Ca2Hf3O8 (C2/m, No. 12), +2.25% shear deformation between [100] and [010]
functional: DFT-r2SCAN
energy relative to the unstrained cell: 0.757 meV/atom
shear stress: 0.765 GPa

MnIrCoGe (F-43m, No. 216), at a pressure of 12 GPa
functional: v2-sregTM
density of states within about 0.2 eV of the Fermi level: 0.252 states/eV per atom
mean Fermi velocity: 6.047 10⁵ m/s
spin polarisation near the Fermi level: 99.65 %
largest spin moment on one atom: 3.270 μB

AlB2-type ScZn2, (0001) biaxial strain, ε = -2%
functional: PET-OMat-S (machine-learned potential)
lowest optical phonon at the zone centre (negative if imaginary): 111.3 cm⁻¹

Sr2PtH4 (I4/mmm, No. 139)
functional: LDA+SOC
volume: 13.5 Å³/atom

Mg3Zn2Se2Te3 (R3m)
functional: TM
electron effective mass: 0.19 m_e

ordered Sc0.5In0.5N (R3m, No. 160), (0001) biaxial strain, ε = -1.5%
functional: DFT-r2SCAN
strain normal to the (0001) plane: 1.134 %

Mn2CoSn (F-43m, No. 216), -1.2% strain applied along the [111] axis
functional: revTPSS
density of states within about 0.2 eV of the Fermi level: 1.060 states/eV per atom
mean Fermi velocity: 2.453 10⁵ m/s
spin polarisation near the Fermi level: -57.31 %
largest spin moment on one atom: 3.388 μB

AgHg2AlO4 (I-42m, No. 121)
functional: HISS
remark: doubtful
calculated smallest direct gap: 1.597 eV

KLi2PO3S (Cm, No. 8)
functional: DFT-PBEsol
remark: doubtful
hole mass (harmonic mean over directions): 2.700 m_e

TiAs2O6F2 (P-3m1, No. 164)
functional: HLE17
remark: doubtful
electron effective mass: 1.23 m_e

GeZr2O6 (Cm, No. 8), cell parameters taken from HfZr2O6
functional: CAM-B3LYP
calculated band gap: 7.18 eV

Al3In3SbAs5 (Cm, No. 8)
functional: DFT-PBEsol
remark: doubtful: the gap is so narrow that the bands may be crossed or inverted
calculated band gap: 0.06 eV

ZrPdSn (F-43m), +2% biaxial strain in the (111) plane, other dimensions held
functional: SCAN0
calculated smallest direct gap: 2.323 eV
energy relative to the unstrained cell: 16.82 meV/atom
mean in-plane stress, positive in tension: 6.117 GPa

Cs2P2SO5 (Imm2, No. 44), (001) biaxial strain, ε = +1%
functional: DFT-HSE06
calculated smallest direct gap: 5.563 eV

zinc sulphide (P3m1, No. 156), (11-20) biaxial strain, ε = +1%
functional: DFT-PBEsol
volume: 19.5 Å³/atom
observed: unstrained ZnS (P63mc): volume = 19.81 Å³/atom (diffraction)

Hf5AlN4 (I4/m, No. 87), at a pressure of 6 GPa
functional: PET-MAD-S 1.6 (machine-learned potential)
remark: without LO-TO splitting
highest zone-center phonon: 595 cm-1